Within GGA-PBEsol, Cu2In3 [C2/m] (at 2.5 GPa) is found to have a volume of 18.3 Å³ per atom.
KSbS₂ [R3̄m, No. 166] (same cell size and shape as KYS₂) was studied in GGA-PBE, where its mean distance to the nearest neighbour equals 2.891 Å and its mean distance from the Sb site to its 6 nearest neighbours equals 2.794 Å.
CaPdH3 [Pm-3m] (on the lattice of CaNiH3) was studied in GGA-PBEsol (remark: doubtful), where its density of states within about 0.2 eV of the Fermi level equals 0.129 states/eV per atom.
Within MS2, NbTaC [P3m1, No. 156] (P3m1 ordering, 33% unlike pairs) is found to have a density of states within about 0.4 eV of the Fermi level of 0.333 states/eV per atom.
Within PET-OMat-S (machine-learned potential), Ti2CN [P4/mmm] (+1% biaxial strain in the (100) plane) is found to have an energy relative to the unstrained cell of 3.227 meV/atom and a mean in-plane stress, positive in tension of 5.205 GPa.
BiNi₂Y₅ [I4/mcm, No. 140] was studied in GGA-PBE, where its volume equals 25.1 Å³ per atom.
Measurements on Ti2MgO5 (pseudobrookite, Cmcm) at ambient pressure find a band gap of 3.4 eV. karrooite (Ti₂MgO₅) (under 6 GPa) was studied in LDA+U, where its theoretical smallest direct gap equals 3.509 eV.
Within GGA-PBEsol, AlGa₂Sb₃ [Imm2, No. 44] (remark: without LO-TO splitting) is found to have a highest zone-center phonon frequency of 313 cm⁻¹.
Within GGA-PBEsol, ordered Ga₀.₅Sc₀.₅N [P3m1, No. 156] (same cell size and shape as GaAlN₂) is found to have a theoretical band gap of 2.95 eV.
Within optB88-vdW, AsVSe₄ [P6̄m2, No. 187] (same cell size and shape as SbVSe₄) is found to have a density of states within about 0.2 eV of the Fermi level of 0.412 states/eV per atom, a spin polarisation near the Fermi level of -21.06 % and a largest spin moment on one atom of 1.015 μB.
PtVTe₄ [P2/m, No. 10] was studied in PBE+D3(BJ), where its net magnetic moment equals 0.27 μB per atom.
In the lab, SnSe (Fm-3m) shows a volume of 27.27 Å³/atom (diffraction). alpha-SnSe [Pnma, No. 62] was studied in rev-vdW-DF2, where its volume equals 27.3 Å³ per atom.
Within GGA-PBEsol, SbAlPAs [P3m1] (remark: doubtful: the cell is unstable against strain in DFT) is found to have an elastic constant C11 of 97.61 GPa, an elastic constant C12 of 36.93 GPa, an elastic constant C13 of 11.76 GPa, an elastic constant C33 of 30.82 GPa and an elastic constant C44 of -15.73 GPa.
ordered NiGe₀.₂₅Si₀.₇₅ [Pm, No. 6] (under biaxial strain of +2.4% in the (010) plane, other dimensions fixed) was studied in GGA-PBE, where its theoretical band gap equals 0.00 eV.
Within TPSS, SrZrFe4 [F-43m] (no spin) (remark: doubtful: it includes the strain energy of another functional's geometry) is found to have an energy relative to the ferromagnetic start of 291.9 meV per Fe atom.
Al₅Ni [C2/m, No. 12] was studied in WC, where its density of states within about 0.2 eV of the Fermi level equals 0.383 states/eV per atom.